Computed values

Al₂Mo₃Nb₃ (Pmm2, no. 25), +0.8% uniaxial deformation along [100] / PBEsol / calculated band gap: 0.0 eV
Cd₃SSeTe (P3m1, no. 156) / PBE (remark: doubtful: the k-mesh, or the interpolation on it, may be too coarse) / transverse speed of sound in a polycrystal: 1.499 km/s / elastic Debye temperature: 161.0 K
Mg₄N₄V (P4̄3m, no. 215), +2.4% (110) biaxial strain, out-of-plane dimension fixed / optB88-vdW / density of states within about 0.2 eV of the Fermi level: 0.331 states/eV per atom / spin polarisation near the Fermi level: 99.99 % / largest spin moment on one atom: 1.041 μB
Cu2ZnSnS4 (I-4), +3% shear strain between [001] and [110] / PBEsol / mean distance to the nearest neighbour: 2.304 Å / shortest distance from Cu to its first shell of neighbours: 2.279 Å / longest distance from Cu to its first shell of neighbours: 2.284 Å
Ag₂KPS₄ (I4̄2m, no. 121), under biaxial strain of +3% in the (100) plane / B3LYP / calculated band gap: 2.7 eV [measured: unstrained Ag2KPS4 (I-42m): optical gap = 2.92 eV (at an unstated temperature, from a Tauc plot)]
In2Al5As5Sb2 (R3m) / PET-OMat-S (machine-learned potential) / shear modulus (Hill average): 30.02 GPa / Young's modulus (Hill average): 76.35 GPa / elastic constant C11: 99.58 GPa / elastic constant C12: 34.56 GPa / elastic constant C13: 30.87 GPa / elastic constant C33: 109.8 GPa
copper(II) fluoride, isolated sheet, both in-plane lattice constants changed by +1.2% / PBE / hole mass (harmonic mean over directions): 1.776 m_e / largest spin moment on one atom: 0.708 μB / energy relative to the unstrained cell: 0.306 meV/atom / mean in-plane stress, positive in tension: 0.461 N/m
TaNbAsP (Pmm2), -0.75% biaxial strain in the (001) plane / PBE / volume: 17 Å³/atom
C₃GeSi₃Sn (P3m1, no. 156), external pressure of 4.5 GPa / rev-vdW-DF2 / density of states within about 0.2 eV of the Fermi level: 0.229 states/eV per atom
AlBN2 (P-6m2) / r²SCAN+rVV10 (remark: doubtful: two programs disagree under rev-vdW-DF2) / lattice constant c: 6.902 Å
MnZn7Ge4O16 (P-1) / PBE+U / largest spin moment on one atom: 4.630 μB
BiTiO3 (R3m), at 2.5 GPa / PBEsol / density of states within about 0.2 eV of the Fermi level: 0.553 states/eV per atom
Pb2Al (I4/mmm), on the lattice of Sn2Al / PBE / density of states within about 0.2 eV of the Fermi level: 0.579 states/eV per atom
AlInO₂Sn₄ (P6̄m2, no. 187) / PBEsol / calculated band gap: 0.0 eV
AlGaN₂ (P3m1, no. 156) / LDA / energy relative to the Pmn21 structure: 2.54 meV/atom
SrSc2NbO6 (R32), at 4.5 GPa / PBEsol / lattice constant a: 5.587 Å / lattice constant c: 13.41 Å / density: 5.035 g/cm³ / mean distance to the nearest neighbour: 1.994 Å / shortest distance from Sc to its first shell of neighbours: 1.977 Å / longest distance from Sc to its first shell of neighbours: 2.182 Å
GePt₃Si₃Ti (Pm, no. 6), +1% uniaxial deformation along [010] / PET-MAD-S 1.6 (machine-learned potential) / volume: 16 Å³/atom
ilmenite-type zinc metastannate, under biaxial strain of +3% in the (0001) plane / rigid-ion Morse (force field) / energy relative to the unstrained cell: 20.94 meV/atom / mean in-plane stress, positive in tension: 9.547 GPa
Ge₄SiSn₃ (R3, no. 146) / PBE / density of states within about 0.2 eV of the Fermi level: 0.364 states/eV per atom
orthorhombic germanium monosulfide (Pnma, no. 62) / rev-vdW-DF2 / lattice constant a: 10.56 Å / lattice constant b: 3.687 Å / lattice constant c: 4.266 Å / density: 4.187 g/cm³ / mean distance to the nearest neighbour: 2.460 Å / shortest distance from Ge to its first shell of neighbours: 2.460 Å [measured: a = 10.44, b = 3.65, c = 4.3 Å (diffraction, on the paper's own axes), density = 4.24 g/cm³ (orthorhombic)]
LaYAl2S6 (R32) / HSE06@PBE / calculated smallest direct gap: 2.377 eV
CdNa₂O₆Se₂ (R3̄m, no. 166) / r2SCAN / hole mass (harmonic mean over directions): 4.644 m_e
Al3AsSb2 (P3m1), +3% biaxial strain in the (11-20) plane / PET-MAD-S 1.6+D3(BJ) (machine-learned potential) / lowest optical phonon at the zone centre (negative if imaginary): 50.33 cm⁻¹
InN₄ScY₂ (Pmmm, no. 47) / PBE (remark: doubtful) / static dielectric constant: 257